cubic Lu-Y-Os-Cu compound LuYOsCu (F4̄3m), lattice parameters set to LuYOsAg values
functional: PBEsol
average DOS within approximately ±0.2 eV of the Fermi level: 0.557 states/eV per atom
mean magnitude of the group velocity on the Fermi surface: 5.491 10⁵ m/s

tetragonal calcium cadmium zinc selenide Ca₂CdZnSe₄ (P4/mmm)
functional: SevenNet-l3i5 (machine-learned potential)
heat of formation: -1.2 eV per atom

hexagonal vanadium tungsten nitride VWN₂ (P6̄m2)
functional: PBEsol
cell volume per atom: 9 Å³ per atom

lanarkite-type dilead molybdate, +2% [010] uniaxial strain, lateral dimensions fixed
functional: PBE
calculated band gap: 3.1 eV
lab value: unstrained Pb2MoO5 (C2/m): band gap 4.25 eV (single crystal, optical absorption edge)

tetragonal W-Ni compound WNi (P4/mmm), +1.6% (001) biaxial strain, out-of-plane dimension fixed
functional: PBEsol
average DOS within approximately ±0.2 eV of the Fermi level: 0.898 states/eV per atom
mean magnitude of the group velocity on the Fermi surface: 4.124 10⁵ m/s
total energy per atom referenced to zero strain: 12.88 meV/atom
mean in-plane stress (negative in compression): 9.844 GPa

monoclinic ordered SnS₁.₂₅Se₀.₇₅ (Cm)
functional: PET-OMat-S (machine-learned potential)
arithmetic mean of the Voigt and Reuss shear moduli: 24.28 GPa
aggregate Young's modulus Y (VRH): 59.00 GPa
Hill-averaged Poisson ratio: 0.215
vL (polycrystal): 3.766 km/s
polycrystalline transverse sound velocity: 2.269 km/s
Debye temperature from elastic wave velocities: 253.5 K

orthorhombic lanthanum yttrium aluminum oxide La₂YAl₃O₉ (Cmmm), +3% (001) biaxial strain, out-of-plane dimension fixed
functional: PBE
remark: doubtful
hole effective mass (harmonic mean over directions): 0.891 m_0

monoclinic ordered SnSe₁.₂₅S₀.₇₅ (Cm), biaxially strained by -1% in the (010) plane
functional: r2SCAN
calculated band gap: 0.8 eV

orthorhombic Mg₂Zn₂SeTe₃ (Fmm2), -1.5% [100] uniaxial strain, lateral dimensions fixed
functional: LDA
total energy per atom referenced to zero strain: 1.554 meV/atom
longitudinal stress in uniaxial tension (+) or compression (−): -1.186 GPa

tetragonal yttria (P4₂/mcm)
functional: PBE
calculated band gap: 0.6 eV
lab value: Y2O3 (cubic, Ia-3): band gap 5.6 eV

rhombohedral ordered NiS₀.₅Se₀.₅ (R3̄m)
functional: vdW-DF
stiffness matrix element C13: 85.83 GPa
stiffness matrix element C33: 151.7 GPa
stiffness matrix element C44: 60.10 GPa
Hill-averaged Poisson ratio: 0.336
vL (polycrystal): 5.092 km/s
polycrystalline transverse sound velocity: 2.533 km/s

Ni2TlS2 (I4/mmm)
functional: PBEsol
cell volume per atom: 17 Å³ per atom
lab value: volume 18.36 Å³/atom (diffraction)

ZrSSe, sheet
functional: PBE
electron affinity χ: 5.3 eV

trigonal barium magnesium phosphide BaMg₂P₂ (P3̄m1), biaxially strained by +0.75% in the (0001) plane
functional: optB88-vdW
hole effective mass (harmonic mean over directions): 0.340 m_0
total energy per atom referenced to zero strain: 0.654 meV/atom
mean in-plane stress (negative in compression): 0.933 GPa

trigonal cesium copper scandium chloride Cs₂CuScCl₆ (P3̄m1), biaxially strained by -1.5% in the (112̄0) plane
functional: SevenNet-l3i5 (machine-learned potential)
total energy per atom referenced to zero strain: 0.110 meV/atom
mean in-plane stress (negative in compression): -0.542 GPa

rhombohedral PbSiBi₂ (R3m)
functional: r2SCAN+rVV10
average DOS within approximately ±0.2 eV of the Fermi level: 0.482 states/eV per atom
mean magnitude of the group velocity on the Fermi surface: 6.552 10⁵ m/s

monoclinic ordered Ge₁.₅Si₁.₅N₄ (Cc)
functional: LDA
remark: doubtful
hole effective mass (harmonic mean over directions): 1.389 m_0

rhombohedral ordered Sc₀.₅In₀.₅N (R3̄m), uniaxially strained by -4.5% along [0001]
functional: RPBE
lowest optical phonon frequency at Γ (imaginary shown as negative): 138.2 1/cm

monoclinic iron phosphorus trisulfide (C2/m)
functional: optB88-vdW
maximum atom-resolved spin moment: 3.338 Bohr magnetons
lab value: ordered moment 4.52 μB (monoclinic layered, single crystal, for Fe, 2 K, single-crystal neutron diffraction)

orthorhombic thorium osmium boride ThOs₂B₂ (Fddd), +1.5% (010) biaxial strain, out-of-plane dimension fixed
functional: r2SCAN
remark: without LO-TO splitting
top zone-centre optical mode: 757 1/cm

tetragonal barium calcium tungstate (I4/m), biaxially strained by -1.5% in the (110) plane
functional: r2SCAN
cell volume per atom: 15 Å³ per atom
lab value: unstrained Ba2CaWO6 (I4/m): volume 14.76 Å³/atom (diffraction)

orthorhombic titanium tantalum niobium nitride TiTaNbN₃ (Pmm2), uniaxially strained by -2% along [001]
functional: PET-MAD-S 1.6 (machine-learned potential)
total energy per atom referenced to zero strain: 6.977 meV/atom
longitudinal stress in uniaxial tension (+) or compression (−): -10.78 GPa

trigonal ordered InSe₀.₆₂₅S₀.₃₇₅ (P3m1), +1.5% shear, axes [11̄00] and [112̄0]
functional: PBE+D3(BJ)
calculated band gap: 0.5 eV

wurtzite zinc telluride
functional: PBEsol
arithmetic mean of the Voigt and Reuss shear moduli: 23.71 GPa
aggregate Young's modulus Y (VRH): 61.46 GPa
stiffness matrix element C11: 84.27 GPa
stiffness matrix element C12: 37.37 GPa
stiffness matrix element C13: 27.17 GPa
stiffness matrix element C33: 99.84 GPa
lab value: ZnTe (F-43m): shear modulus 23.4 GPa, Young's modulus 61.1 GPa

rock-salt GaN (Fm-3m)
functional: PBEsol
calculated lowest direct bandgap: 2.789 eV
lab value: GaN (wurtzite, P63mc): band gap 3.44 eV (300 K)

wurtzite gallium(III) arsenide, biaxially strained by -1.5% in the (0001) plane
functional: RPBE
cell volume per atom: 24 Å³ per atom
lab value: unstrained GaAs (F-43m): volume 22.59 Å³/atom (diffraction)

orthorhombic Cu₃NbTe₂S₂ (Cmm2)
functional: rSCAN
electron effective mass: 0.96 m_0

orthorhombic scandium tantalum cadmium arsenide ScTaCd₂As₂ (F222)
functional: PET-OMAD-S (machine-learned potential)
cell volume per atom: 18 Å³ per atom

SrZrO3 (P4mm)
functional: GW (G0W0 from LDA)
calculated band gap: 5.3 eV

rhombohedral Ge₂C₃ (R3m), biaxially strained by -0.75% in the (0001) plane
functional: LDA
average DOS within approximately ±0.2 eV of the Fermi level: 0.126 states/eV per atom

cristobalite-type BPO4 (I-4)
functional: r2SCAN
cell volume per atom: 11 Å³ per atom
lab value: volume 10.38 Å³/atom (diffraction)

tetragonal potassium sodium iron fluoride KNaFeF₄ (I4mm)
functional: LDA
magnetization M: 0.0 μB per atom